Calculated properties

[PET-OMat-S (machine-learned potential)] SrMgAsCl [R3m]: formation energy = -1.43 eV/atom
[r2SCAN+D3(BJ)] Ge2TeS2Se [Cm]: highest zone-centre vibration of the computed cell = 411.2 cm⁻¹, energy of mixing from Ge2S3Se and Ge2Te3Se in the Cm structure = 17.87 meV/atom
[DFT-r2SCAN] Pb6SiO8 [F-43m]: volume = 20.1 Å³/atom
[r2SCAN+D4+SOC] Sb2Se2Te [Cm]: volume = 29.1 Å³/atom [experimental value: Sb2Se2Te (R3m): volume 28.79 Å³/atom (diffraction)]
[r2SCAN+SOC] TaZr2CN2 [I4mm]: volume = 11.8 Å³/atom
[DFT-HSE06] ordered BaSn0.75Ge0.25O3 [P1] (remark: doubtful: the cell and its end members may not have kept one structure): energy of mixing from BaGeO3 and BaSnO3 in the P212121 structure = 13.13 meV/atom
[DFT-PBEsol] Ba2TlSbO6 [I4/m], under an applied pressure of 8 GPa: lowest optical phonon at the zone centre (negative if imaginary) = 59.88 cm⁻¹
[SevenNet-l3i5+D3(BJ) (machine-learned potential)] ordered HgSe0.5S0.25Te0.25 [Amm2]: highest zone-centre vibration of the computed cell = 233.9 cm⁻¹, energy of mixing from Hg4S3Te and Hg4Se3Te in the Amm2 structure = 0.970 meV/atom
[BLYP] FeAuF6 [R-3], (10-10)-plane biaxial strain: +1.6%: magnetic moment = 0.38 μB/atom
[MS1] low-pressure magnesium boronitride, +1.5% biaxial strain in (0001), no Poisson relaxation: energy relative to the unstrained cell = 3.673 meV/atom, mean in-plane stress, positive in tension = 3.502 GPa
[DFT-HSE06] SrCuSn [P4/nmm]: density of states within about 0.2 eV of the Fermi level = 0.456 states/eV per atom, shear modulus (Hill average) = 27.56 GPa, Young's modulus (Hill average) = 68.04 GPa, elastic constant C11 = 97.65 GPa, elastic constant C12 = 18.00 GPa, elastic constant C13 = 23.02 GPa
[DFT-PBEsol] RbMgSbI6 [P312]: lowest optical phonon at the zone centre (negative if imaginary) = 21.17 cm⁻¹, mean electronic relative permittivity = 4.374, long-wavelength refractive index (mean over directions) = 2.091, birefringence (extraordinary less ordinary index) = -0.318